r2SCAN+rVV10 predicts that rhombohedral diboron trioxide (R-3c, no. 167) has an electron effective mass of 0.68 electron masses.
PBE predicts that AgCuO2 (C2/m) (-3% biaxial strain in the (001) plane) has a volume of 12.9 Å³ per atom. When unstrained AgCuO2 (R-3m) is measured, the volume is 12.39 Å³/atom (diffraction).
SevenNet-l3i5 (machine-learned potential) predicts that a sheet of SnSe2 (-1.2% biaxial strain in its plane) has a lowest optical phonon at the zone centre (negative if imaginary) of 97.26 cm⁻¹.
TASK gives trigonal ordered Sc0.5In0.5N (P3m1, no. 156) (at 5 GPa) (remark: doubtful) a hole mass (harmonic mean over directions) of 0.710 m_e.
r2SCAN gives tetragonal barium titanium tantalum oxide Ba2TiTaO6 (P4/mmm, no. 123) (+0.8% uniaxial strain along [001]) a density of states within about 0.2 eV of the Fermi level of 0.236 states/eV per atom, an energy relative to the unstrained cell of 0.605 meV/atom and a uniaxial stress, positive in tension of 1.981 GPa.
PBEsol predicts that hexagonal intermetallic MnPtGa (P6_3/mmc, no. 194) (-0.5% uniaxial strain along [1-100]) has a magnetic moment of 1.13 μB per atom. Measurements on unstrained MnPtGa (Ni2In type, P63/mmc) find a saturation moment per atom of 1.05 μB (powder, magnetometry).
HSE06 gives a sheet of SnSb2Te4 an ionization energy of 5.10 eV.
PBE predicts that cubic intermetallic Sc2PtPd (Fm-3m, no. 225) has a volume of 18.1 Å³ per atom.
PET-OMat-S (machine-learned potential) predicts that orthorhombic Si2CSn (Pmm2, no. 25) (remark: without LO-TO splitting) has a highest zone-center phonon of 718 cm⁻¹.
PBE predicts that rocksalt barium monosulfide has a static dielectric constant of 15.1. In experiments on BaS (Fm-3m), the static permittivity is 11.3.
PET-OMat-S (machine-learned potential) gives rhombohedral molybdenum iridium oxide Mo3IrO8 (R-3, no. 148) (-2.4% biaxial strain in the (0001) plane) an energy relative to the unstrained cell of 18.09 meV/atom and a mean in-plane stress, positive in tension of -11.97 GPa.
PBEsol predicts that orthorhombic niobium molybdenum oxide Nb3MoO8 (C222, no. 21) (-0.75% uniaxial strain along [001]) has a volume of 11.4 Å³ per atom.